DFT results

[DFT (r2SCAN)] Ba2 C6 Cd1 N6 (space group C2, No. 5): calculated band gap = 4.92 eV
[DD-r²SCANH with spin-orbit coupling] wurtz-stannite Li2CdSiS4: calculated band gap = 4.77 eV [experiment: band gap 3.76 eV]
[r²SCAN+rVV10] Ni6 Rb3 S8 (space group Amm2, No. 38) (remark: the magnetic order is undecided): largest atomic moment = 0.13 μB, magnetisation = 0.03 T, size of the spin polarisation at Fermi level = 74 %, lead of parallel spins over the best other order = 0.0 meV per magnetic atom
[r²SCAN+U] Cl8 Fe2 Ni1 (space group C2/m, No. 12): largest atomic moment = 4.03 μB, magnetisation = 0.00 T, lead of parallel spins over the best other order = -9 meV per magnetic atom
[r²SCAN+rVV10] Cl2 Fe1 (space group P31m, No. 157): net magnetic moment = 0.00 μB per atom [experiment: Cl2 Fe1 (R-3m): saturation moment per atom 1.467 μB (single crystal, in a saturating field, 4.2 K, saturation magnetisation above the metamagnetic transition)]
[G0W0 from r²SCAN] t-LaVO4: least direct gap by G0W0 from r2SCAN = 5.22 eV, excess of the least direct gap over the band gap by G0W0 from r2SCAN = 0.05 eV
[hybrid DFT (HSE06)] Bi2 Ir1 Rh1 Ti2 (space group P-4m2, No. 115): calculated least direct gap = 1.47 eV
[DFT (r2SCAN)] hexagonal Ta5Si3 (space group P63/mcm): net magnetic moment = 0.04 μB per atom
[HSEsol] RbPbSb (space group Imm2): calculated band gap = 0.31 eV
[DFT (r2SCAN)] Ti2NiCu (space group Pmm2) (remark: the magnetic order is undecided): largest atomic moment = 0.36 μB, magnetisation = 0.00 T, size of the spin polarisation at Fermi level = 0.0 %, lead of parallel spins over the best other order = -2 meV per magnetic atom
[r²SCAN+rVV10] InSnBr3 (space group R3c): volume = 33.8 Å³ per atom
[DFT (PBE)] As1 Ni1 Sc4 (space group I422, No. 97): volume = 20.0 Å³ per atom
[DFT (LDA)] NaPb3 (space group P63/mmc): density = 9.73 g/cm³, states at Fermi level = 0.43 per eV per atom
[r²SCANh] Ca1 Li1 P7 (space group P2_12_12_1, No. 19): formation energy = -0.46 eV per atom
[r²SCAN+rVV10] Ruddlesden–Popper Li2La2Ti3O10: volume = 11.4 Å³ per atom
[DFT (PBE)] Co1 Fe1 Mn1 Rh1 (space group F-43m, No. 216): density = 8.77 g/cm³, energy above competing phases = 120 meV/atom, cohesive energy = 4.93 eV/atom, states at Fermi level = 0.44 per eV per atom
[DFT (r2SCAN)] RbTiBr3 (space group P63/mmc): net magnetic moment = 0.00 μB per atom
[r²SCAN+U] SrMnO2 (space group P21/m): volume = 14.2 Å³ per atom
[r²SCAN+U] FeOs2O6 (space group P42/mnm): bulk modulus = 248 GPa
[DFT (r2SCAN)] LaZn2Ga2 (space group P4/nmm): formation energy = -0.57 eV per atom
[r²SCAN+rVV10] NaCrGe2O6 pyroxene (remark: the magnetic order is undecided): net magnetic moment = 0.30 μB per atom
[DFT (r2SCAN)] Co1 I1 O6 Sr1 (space group P312, No. 149): net magnetic moment = 0.00 μB per atom
[derived from the RPA on the volume (on PBEsol's orbitals)] orthorhombic LaGaO3 (space group Pnma): density by the RPA = 7.20 g/cm³ [experiment: density 7.208 g/cm³ (perovskite, from unit-cell volume)]
[r²SCANh] Bi1 O3 Sc1 (space group Pnma, No. 62): volume = 13.0 Å³ per atom [experiment: Bi1 O3 Sc1 (C2): volume 13.73 Å³/atom (diffraction)]
[DFT (r2SCAN)] Ge1 Sc2 Zn1 (space group Fm-3m, No. 225): bulk modulus = 86 GPa
[DFT (r2SCAN)] As5 Li6 Mn4 (space group C2, No. 5): density = 3.90 g/cm³, cohesive energy = 3.13 eV/atom, states at Fermi level = 0.206 per eV per atom
[r²SCAN+rVV10] Cs2BaGe4 (space group I4/mcm): net magnetic moment = 0.00 μB per atom
[r²SCAN+rVV10] O4 Pb2 Sb1 Tl1 (space group Pmm2, No. 25): bulk modulus = 34 GPa
[DFT (r2SCAN)] Al1 Au1 La1 (space group P-62m, No. 189): net magnetic moment = 0.00 μB per atom
[DFT (r2SCAN)] Co1 Mo1 P2 (space group P6_3/mmc, No. 194): formation energy = -0.62 eV per atom
[a study of an altermagnet's splitting in HSE06 (with r²SCAN+U's k-mesh correction)] As1 Fe1 Ni1 O5 (space group P4_122, No. 91) (remark: from a coarse k-mesh): mean altermagnetic splitting in HSE06 = 0.087 eV
[PBEsol+U+V] BaCo2O4 (space group C2), element: Co: mean U by linear response = 7.09 eV, mean V to the ligands by linear response = 1.57 eV, d share of the valence-band top by PBEsol+U+V = 19 %